We ran DFT-PBEsol on Cd3ZnTe2Se2 (space group Pm, No. 6) and found that its mean atomic volume is 30 Å3/atom.
We ran PET-OMat-S (machine-learned potential) on ScGaAl4N6 (space group Cm, No. 8) and found that its mean atomic volume is 11 Å3/atom.
We ran rigid-ion Morse (force field) on GeSi3O8 (space group P-4, No. 81) (+0.8% biaxial strain in the (001) plane) (remark: doubtful) and found that its mean atomic volume is 18 Å3/atom.
When PdNi3Ge4 (space group Pm, No. 6) (at 4.5 GPa) is calculated with DFT-PBE, the mean atomic volume is 14 Å3/atom.
When Sc5In2N7 (space group I4/mmm) (+1.5% uniaxial strain along [001]) is calculated with PET-OMat-S (machine-learned potential), the mean atomic volume is 12 Å3/atom.
We ran DFT-PBE on TaGeC2 (space group P3m1, No. 156) and found that its mean atomic volume is 13 Å3/atom.
We ran AM05 on cubic calcium titanate and found that its mean atomic volume is 11 Å3/atom. Experiment gives CaTiO3 (Pnma) a volume of 11.18 Å³/atom (diffraction).
When KNbSe3 (space group R3m, No. 160) is calculated with PET-MAD-S 1.6 (machine-learned potential), the mean atomic volume is 28 Å3/atom.
We ran MACE-MPA-0 (machine-learned potential) on Pb3ZrTi2O9 (space group Cmmm, No. 65) (at 2 GPa) and found that its mean atomic volume is 13 Å3/atom.
When 3R graphite (carbon) (started as C2/m) is calculated with optB86b-vdW, the mean atomic volume is 9 Å3/atom. Experiment gives it a volume of 8.74 Å³/atom (diffraction).
We ran PET-OMat-S+D3(BJ) (machine-learned potential) on Li2TaNbO6 (space group R-3) (at 8 GPa) and found that its mean atomic volume is 10 Å3/atom.
When SnSSe (space group R3m, No. 160) is calculated with PBE+D3(BJ), the mean atomic volume is 23 Å3/atom.